{"compound": "Na2HgSiS4", "space_group": "I-42m", "method": "r²SCAN", "density ρ [g cm⁻³]": 3.435, "mean distance to the closest neighbouring atom [Å]": 2.336, "unit-cell edge length a [Å]": 5.537, "unit-cell parameter c [Å]": 12.71, "mean bond length between the Na site and its 4 nearest neighbours [Å]": 2.713}
{"compound": "Ti2N2Se", "space_group": "P-3m1", "method": "r²SCAN", "density ρ [g cm⁻³]": 5.245, "mean distance to the closest neighbouring atom [Å]": 2.162, "unit-cell edge length a [Å]": 3.413, "unit-cell parameter c [Å]": 6.362, "mean bond length between the Ti site and its 4 nearest neighbours [Å]": 2.008}
{"compound": "CuInSb2", "space_group": "Cmmm, orthorhombic", "method": "GGA-PBEsol", "density ρ [g cm⁻³]": 7.210, "mean distance to the closest neighbouring atom [Å]": 2.623, "unit-cell edge length a [Å]": 5.473, "b [Å]": 8.858, "unit-cell parameter c [Å]": 4.008, "mean bond length between the Cu site and its 6 nearest neighbours [Å]": 2.635}
{"compound": "MgInAlS4", "space_group": "I-4", "method": "r²SCAN", "density ρ [g cm⁻³]": 2.899, "mean distance to the closest neighbouring atom [Å]": 2.315, "unit-cell edge length a [Å]": 5.719, "unit-cell parameter c [Å]": 10.31, "average distance d_avg from S to the 3 nearest atoms [Å]": 2.396}
{"compound": "ordered Hg0.5Cd0.5Se", "space_group": "Cm, monoclinic", "method": "r²SCAN", "density ρ [g cm⁻³]": 6.697, "mean distance to the closest neighbouring atom [Å]": 2.660, "unit-cell edge length a [Å]": 14.45, "b [Å]": 4.360, "unit-cell parameter c [Å]": 7.531, "lattice angle β of the conventional cell [°]": 100.1}
{"compound": "Al2CO", "space_group": "I-42d, tetragonal", "experiment": "Al2CO (wurtzite type, P63mc): density 3.09 g/cm³ (X-ray density, x-ray diffraction)", "method": "r²SCAN", "density ρ [g cm⁻³]": 3.054, "mean distance to the closest neighbouring atom [Å]": 1.922, "unit-cell edge length a [Å]": 4.409, "unit-cell parameter c [Å]": 9.173, "minimum distance from Al to any other atom [Å]": 1.909}
{"compound": "ZnCd5S4Te2", "space_group": "Cm, monoclinic", "method": "HSE", "density ρ [g cm⁻³]": 5.078, "mean distance to the closest neighbouring atom [Å]": 2.538, "unit-cell edge length a [Å]": 15.76, "b [Å]": 4.277, "unit-cell parameter c [Å]": 10.17, "lattice angle β of the conventional cell [°]": 105.2}
{"compound": "Al3ScMg2O8", "space_group": "R-3m, rhombohedral", "method": "r²SCAN", "density ρ [g cm⁻³]": 3.568, "mean distance to the closest neighbouring atom [Å]": 1.939, "unit-cell edge length a [Å]": 5.780, "unit-cell parameter c [Å]": 14.60, "average distance d_avg from Al to the 6 nearest atoms [Å]": 1.933, "average distance d_avg from Sc to the 6 nearest atoms [Å]": 2.072}
{"compound": "ordered Mg0.5Zn0.5GeAs2", "space_group": "I-4, tetragonal", "method": "HSE", "density ρ [g cm⁻³]": 4.670, "mean distance to the closest neighbouring atom [Å]": 2.464, "unit-cell edge length a [Å]": 5.819, "unit-cell parameter c [Å]": 11.23, "average distance d_avg from Mg to the 4 nearest atoms [Å]": 2.585, "average distance d_avg from Zn to the 4 nearest atoms [Å]": 2.498}
{"compound": "AgCuTlInSe4", "space_group": "I-4", "method": "r²SCAN", "density ρ [g cm⁻³]": 6.243, "mean distance to the closest neighbouring atom [Å]": 2.501, "unit-cell edge length a [Å]": 6.031, "unit-cell parameter c [Å]": 11.80, "average distance d_avg from In to the 4 nearest atoms [Å]": 2.624, "average distance d_avg from Tl to the 4 nearest atoms [Å]": 2.718}
{"compound": "CaCdH2O2F2", "space_group": "Pm", "method": "r²SCAN", "density ρ [g cm⁻³]": 3.945, "mean distance to the closest neighbouring atom [Å]": 1.505, "unit-cell edge length a [Å]": 4.869, "b [Å]": 3.500, "unit-cell parameter c [Å]": 5.545, "lattice angle β of the conventional cell [°]": 90.33}
{"compound": "KAuSe", "space_group": "Pnma", "method": "r²SCAN", "density ρ [g cm⁻³]": 5.334, "mean distance to the closest neighbouring atom [Å]": 2.721, "unit-cell edge length a [Å]": 10.35, "b [Å]": 6.350, "unit-cell parameter c [Å]": 5.972, "average distance d_avg from Se to the 2 nearest atoms [Å]": 2.444}
{"compound": "B6As3PSb2", "space_group": "P1, triclinic", "method": "r²SCAN", "density ρ [g cm⁻³]": 5.321, "mean distance to the closest neighbouring atom [Å]": 2.056, "unit-cell edge length a [Å]": 5.995, "b [Å]": 5.996, "unit-cell parameter c [Å]": 6.000, "average distance d_avg from As to the 4 nearest atoms [Å]": 2.088}
{"compound": "BeMg3O4", "space_group": "Cm, monoclinic", "method": "r²SCAN", "density ρ [g cm⁻³]": 2.898, "mean distance to the closest neighbouring atom [Å]": 1.805, "unit-cell edge length a [Å]": 10.98, "b [Å]": 3.189, "unit-cell parameter c [Å]": 5.479, "lattice angle β of the conventional cell [°]": 119.4}
{"compound": "Au3Rh2", "space_group": "I4/mmm, tetragonal", "method": "r²SCAN", "density ρ [g cm⁻³]": 16.47, "mean distance to the closest neighbouring atom [Å]": 2.811, "unit-cell edge length a [Å]": 2.815, "unit-cell parameter c [Å]": 20.27, "mean bond length between the Au site and its 12 nearest neighbours [Å]": 2.845}
{"compound": "AlCsSi", "space_group": "P-6m2, hexagonal", "method": "r²SCAN", "density ρ [g cm⁻³]": 3.183, "mean distance to the closest neighbouring atom [Å]": 2.963, "unit-cell edge length a [Å]": 4.256, "unit-cell parameter c [Å]": 6.250, "mean bond length between the Cs site and its 18 nearest neighbours [Å]": 4.069}
{"compound": "ordered Ta0.6Nb0.4", "space_group": "R-3m, rhombohedral", "method": "r²SCAN", "density ρ [g cm⁻³]": 13.44, "mean distance to the closest neighbouring atom [Å]": 2.818, "unit-cell edge length a [Å]": 4.681, "unit-cell parameter c [Å]": 14.23, "mean bond length between the Nb site and its 8 nearest neighbours [Å]": 2.845}
{"compound": "ordered Cs0.5Rb1.5Te0.75Se0.25", "space_group": "Fmm2, orthorhombic", "method": "HSE", "density ρ [g cm⁻³]": 3.305, "mean distance to the closest neighbouring atom [Å]": 3.625, "unit-cell edge length a [Å]": 12.09, "b [Å]": 12.08, "unit-cell parameter c [Å]": 17.07, "average distance d_avg from Te to the 8 nearest atoms [Å]": 3.731}
{"compound": "Pt3Ru", "space_group": "Cmmm, orthorhombic", "method": "r²SCAN", "density ρ [g cm⁻³]": 19.20, "mean distance to the closest neighbouring atom [Å]": 2.750, "unit-cell edge length a [Å]": 5.508, "b [Å]": 7.836, "unit-cell parameter c [Å]": 2.750, "mean bond length between the Pt site and its 12 nearest neighbours [Å]": 2.758}
{"compound": "HgSnTeSe", "space_group": "Cm, monoclinic", "method": "r²SCAN", "density ρ [g cm⁻³]": 6.590, "mean distance to the closest neighbouring atom [Å]": 2.795, "unit-cell edge length a [Å]": 16.15, "b [Å]": 4.619, "unit-cell parameter c [Å]": 7.115, "lattice angle β of the conventional cell [°]": 92.87}
{"compound": "Ba9Te2Se", "space_group": "C2/m, monoclinic", "method": "GGA-PBEsol", "density ρ [g cm⁻³]": 4.095, "mean distance to the closest neighbouring atom [Å]": 3.587, "unit-cell edge length a [Å]": 7.884, "b [Å]": 13.65, "unit-cell parameter c [Å]": 12.12, "lattice angle β of the conventional cell [°]": 102.5}
{"compound": "Hf4RhZn", "space_group": "P4/mmm", "method": "r²SCAN", "density ρ [g cm⁻³]": 12.80, "mean distance to the closest neighbouring atom [Å]": 2.860, "unit-cell edge length a [Å]": 3.250, "unit-cell parameter c [Å]": 10.84, "mean bond length between the Zn site and its 12 nearest neighbours [Å]": 3.014}
{"compound": "ZnCa3RbPAs2", "space_group": "Pmm2, orthorhombic", "method": "r²SCAN", "density ρ [g cm⁻³]": 3.022, "mean distance to the closest neighbouring atom [Å]": 2.891, "unit-cell edge length a [Å]": 4.473, "b [Å]": 5.097, "unit-cell parameter c [Å]": 10.89, "mean bond length between the Ca site and its 4 nearest neighbours [Å]": 2.882}
{"compound": "LiBrF2", "space_group": "P63/mmc, hexagonal", "method": "r²SCAN", "density ρ [g cm⁻³]": 3.402, "mean distance to the closest neighbouring atom [Å]": 2.051, "unit-cell edge length a [Å]": 3.486, "unit-cell parameter c [Å]": 11.58, "mean bond length between the Li site and its 6 nearest neighbours [Å]": 2.202}
{"compound": "Ti3YB8", "space_group": "P6/mmm, hexagonal", "method": "r²SCAN", "density ρ [g cm⁻³]": 4.675, "mean distance to the closest neighbouring atom [Å]": 1.976, "unit-cell edge length a [Å]": 6.200, "unit-cell parameter c [Å]": 3.404, "average distance d_avg from Y to the 12 nearest atoms [Å]": 2.513, "average distance d_avg from Ti to the 12 nearest atoms [Å]": 2.456}
{"compound": "MgCa3PSbI2", "space_group": "Pm, monoclinic", "method": "r²SCAN", "density ρ [g cm⁻³]": 3.618, "mean distance to the closest neighbouring atom [Å]": 2.897, "unit-cell edge length a [Å]": 7.619, "b [Å]": 4.370, "unit-cell parameter c [Å]": 7.814, "lattice angle β of the conventional cell [°]": 103.6}
{"compound": "La2OS2", "space_group": "Ibam, orthorhombic", "method": "HSE", "density ρ [g cm⁻³]": 5.298, "mean distance to the closest neighbouring atom [Å]": 2.585, "unit-cell edge length a [Å]": 6.548, "b [Å]": 11.59, "unit-cell parameter c [Å]": 5.912, "mean bond length between the S site and its 7 nearest neighbours [Å]": 3.059}
{"compound": "Au3Sc2Y", "space_group": "P4/mmm, tetragonal", "method": "r²SCAN", "density ρ [g cm⁻³]": 10.38, "mean distance to the closest neighbouring atom [Å]": 2.942, "unit-cell edge length a [Å]": 3.456, "unit-cell parameter c [Å]": 10.31, "mean first-shell distance ⟨R⟩ for the Au site [Å]": 3.151}
{"compound": "LiNbPtHg", "space_group": "F-43m", "method": "r²SCAN", "density ρ [g cm⁻³]": 12.78, "mean distance to the closest neighbouring atom [Å]": 2.755, "unit-cell edge length a [Å]": 6.362, "mean bond length between the Hg site and its 8 nearest neighbours [Å]": 2.755}
{"compound": "NbHfSi", "space_group": "Ima2, orthorhombic", "method": "r²SCAN", "density ρ [g cm⁻³]": 9.577, "mean distance to the closest neighbouring atom [Å]": 2.662, "unit-cell edge length a [Å]": 5.156, "b [Å]": 6.359, "unit-cell parameter c [Å]": 6.335, "mean bond length between the Nb site and its 4 nearest neighbours [Å]": 2.699}
{"compound": "AlZr2Sb3", "space_group": "P-4m2, tetragonal", "experiment": "a = 3.916, c = 8.725 Å (295 K, powder X-ray diffraction)", "method": "r²SCAN", "density ρ [g cm⁻³]": 6.999, "mean distance to the closest neighbouring atom [Å]": 2.913, "unit-cell edge length a [Å]": 3.939, "unit-cell parameter c [Å]": 8.786, "mean bond length between the Al site and its 8 nearest neighbours [Å]": 2.910}
{"compound": "Ag3NbSeTe3", "space_group": "R3m", "method": "r²SCAN", "density ρ [g cm⁻³]": 6.761, "mean distance to the closest neighbouring atom [Å]": 2.671, "unit-cell edge length a [Å]": 12.34, "unit-cell parameter c [Å]": 4.910, "mean bond length between the Ag site and its 5 nearest neighbours [Å]": 2.951}